With LDA, we obtain for K2NiF4-type Sr$_{2}$MnO$_{4}$ a maximum spin magnetic moment on a single atom of 2.148 μ_B. In experiments on it, the ordered moment is 2.42 μB (K2NiF4 type, for Mn, along c, neutron diffraction).

Calculations on Ni with PBEsol yield a maximum spin magnetic moment on a single atom of 0.674 μ_B. Experimentally, it has an ordered moment of 0.62 μB (for Ni, neutron scattering).

With PBE, we obtain for a Mn$_\text{Ga}$ center in GaN (substituted fraction x = 1/18) a maximum spin magnetic moment on a single atom of 3.610 μ_B.

With PBEsol, we obtain for a neutral V$_\text{P}$ center (next to 2 B) in B$_{3}$AlP$_{4}$ in P$\bar{4}$m2 (32-atom supercell) a maximum spin magnetic moment on a single atom of 0.067 μ_B.

With PBEsol, we obtain for cubic CuRh$_{2}$O$_{4}$ a maximum spin magnetic moment on a single atom of 0.227 μ_B. When CuRh2O4 (I41/amd) is measured, the ordered moment is 0.56 μB (for Cu, reduced by quantum fluctuations, at 4 K, by neutron diffraction, on a powder).

With PBE, we obtain for a (11$\bar{2}$0) slab of MnZnOTe in P3m1 (7.8 Å slab) a maximum spin magnetic moment on a single atom of 4.396 μ_B.

Calculations on a (001) thin film of MnO (≈11 Å thick, Mn → Cu substitution at the outermost Mn sites) with PBE (remark: doubtful) yield a maximum spin magnetic moment on a single atom of 4.177 μ_B.

With LDA, we obtain for an Al$_\text{Pb}$ center in PbSi$_{2}$N$_{4}$ in I$\bar{4}$2d (substituted fraction x = 1/4) a maximum spin magnetic moment on a single atom of 0.071 μ_B.

With PBE, we obtain for a 2D form of CdCl2-type CoCl$_{2}$ in R$\bar{3}$m (2L) a maximum spin magnetic moment on a single atom of 2.456 μ_B.

With PBEsol, we obtain for a (110) thin film of NiFe (around 9 Å thick, {100} surface in the parent cubic setting, substitutional Ru on the outermost Fe sites) a maximum spin magnetic moment on a single atom of 2.792 μ_B.

With HSE06, we obtain for the (100) surface of TiBrCl in P4/nmm (9.2 Å film) a maximum spin magnetic moment on a single atom of 1.601 μ_B.

Calculations on a neutral Sb$_\text{Ga}$ center (site 3 of 3) in ordered Ga$_{0.5}$Al$_{0.5}$Sb in P3m1 (36-atom supercell) with PBE yield a maximum spin magnetic moment on a single atom of 0.001 μ_B.

Calculations on a (100) slab of TiCrO$_{4}$ in Pmn2$_{1}$ (8.7 Å slab) with WC yield a maximum spin magnetic moment on a single atom of 2.374 μ_B.

Calculations on a (010) slab of HfTiVN$_{3}$ in Imm2 (4.4 Å slab) with optB88-vdW (remark: doubtful) yield a maximum spin magnetic moment on a single atom of 0.736 μ_B.

Calculations on MgCoGeO$_{4}$ in Imma with PBEsol+U yield a maximum spin magnetic moment on a single atom of 2.688 μ_B.

With vdW-DF-C09, we obtain for FeAlF$_{5}$ in Immm a maximum spin magnetic moment on a single atom of 3.663 μ_B.

With PBE, we obtain for CeCu2Ge2 in I4/mmm a maximum spin magnetic moment on a single atom of 0.597 μ_B. In experiments on CeCu2Ge2 (I4/mmm), the ordered moment is 0.74 μB (for Ce, incommensurate magnetic structure, neutron diffraction).

With r2SCAN, we obtain for an Y$_\text{Zr}$ center in AuBe5-type ZrNi$_{5}$ in F$\bar{4}$3m (substituted fraction x = 1/4) a maximum spin magnetic moment on a single atom of 0.742 μ_B.

With PBE, we obtain for a neutral V$_\text{Nb}$ center in NbPO$_{5}$ in P4/nmm (28-atom supercell) (remark: doubtful) a maximum spin magnetic moment on a single atom of 1.317 μ_B.

With rSCAN, we obtain for Al$_{11}$GeH$_{36}$ in C2/m a maximum spin magnetic moment on a single atom of 0.160 μ_B.

With LDA+U, we obtain for a (001) slab of rutile-type VF$_{2}$ (4.9 Å slab) a maximum spin magnetic moment on a single atom of 2.650 μ_B.

Calculations on SrFe$_{2}$HfO$_{6}$ in R3 with PBE yield a maximum spin magnetic moment on a single atom of 3.729 μ_B.

With r2SCAN, we obtain for the (110) surface of H4FeO2Cl2 in C2/m (17.3 Å film) (remark: doubtful: the cell isn't fully relaxed) a maximum spin magnetic moment on a single atom of 3.646 μ_B.

With PBE, we obtain for CoAu$_{3}$ in Pm$\bar{3}$m (remark: not the ground state) a maximum spin magnetic moment on a single atom of 1.755 μ_B.